Simulation summary

With rVV10, we obtain for Sn2Pt2S6TeSe (space group Cm) a theoretical E$_{gap}$ of 0.40 eV.
Calculations on Y$_{2}$Ge$_{2}$O$_{7}$ (space group C2/m) with MS1 yield a heat of formation of -2.78 eV per atom.
With HSE06, we obtain for Sn$_{2}$PbZnSeTe$_{3}$ (space group Amm2) a ΔE$_{mix}$ vs. Amm2 Pb$_{3}$ZnSeTe$_{3}$ and Amm2 Sn$_{3}$ZnSeTe$_{3}$ of -2.738 meV atom⁻¹.
Calculations on W3Mo (space group Pm-3n) with r2SCAN yield a bulk modulus of 306 GPa.
Calculations on Mg$_{2}$Zn$_{3}$SSe$_{4}$ (space group R3m) with PET-OMat-S (machine-learned potential) yield a heat of formation of -0.93 eV per atom.
With r2SCAN, we obtain for LaPt2Mg2 (space group P4/mmm) a N(E) within ~0.2 eV of E$_{F}$ of 0.486 states/eV per atom, an intraband plasma frequency ω$_{p}$ (isotropic average) of 4.633 eV, an unscreened plasma energy in the basal plane of 4.939 eV, a Drude plasma energy ħω_p along the c axis of 3.951 eV, a direction-averaged ρλ of 14.21 10⁻¹⁶ Ω m² and a resistivity–mean free path product in the basal plane of 12.65 10⁻¹⁶ Ω m².
With r2SCAN+rVV10, we obtain for L21 NbNi$_{2}$Ga a N(E) within ~0.2 eV of E$_{F}$ of 0.564 states/eV per atom and an avg. Fermi velocity v$_{F}$ of 3.513 10⁵ m/s.
Calculations on HfPt2Se5Te (space group P3m1) (-2.4% biaxial strain in the (0001) plane) with rVV10 (remark: without LO-TO splitting) yield a top zone-centre optical mode of 216 cm-1.
With r2SCAN, we obtain for delafossite AgInO$_{2}$ (space group R$\bar{3}$m) a volume of 14.8 Å³/atom. Experimentally, it has a volume of 14.63 Å³/atom (diffraction).
Calculations on CsAlSbH (space group R3m) with r2SCAN+D3(BJ) yield a theoretical smallest direct gap of 2.145 eV.
Calculations on the palladium platinum germanide PdPtGe (space group P6$_{3}$mc) with PET-OMat-S (machine-learned potential) yield a bulk modulus of 151 GPa.
With TASK, we obtain for the lithium copper indium selenide LiCuIn$_{2}$Se$_{4}$ (space group I$\bar{4}$2m) a hole effective mass m$_{h}$* harmonically averaged over directions of 0.743 m₀.
Calculations on Cs$_{2}$KH$_{6}$N$_{3}$ (space group Cm) with r2SCAN yield a largest normal-mode wavenumber at the simulation cell's Brillouin-zone center of 3448 cm-1.
With v2-sregTM, we obtain for 1T-PtTe$_{2}$ a N(E) within ~0.2 eV of E$_{F}$ of 0.402 states/eV per atom and an avg. Fermi velocity v$_{F}$ of 4.939 10⁵ m/s.
Calculations on ScRhPt2 (space group P4/mmm) with SevenNet-0 (machine-learned potential) yield a heat of formation of -0.90 eV per atom.
With LDA+SOC, we obtain for MgTiRuIr (space group F-43m) (+1% biaxial strain in the (111) plane) a N(E) within ~0.2 eV of E$_{F}$ of 0.736 states/eV per atom and an avg. Fermi velocity v$_{F}$ of 4.063 10⁵ m/s.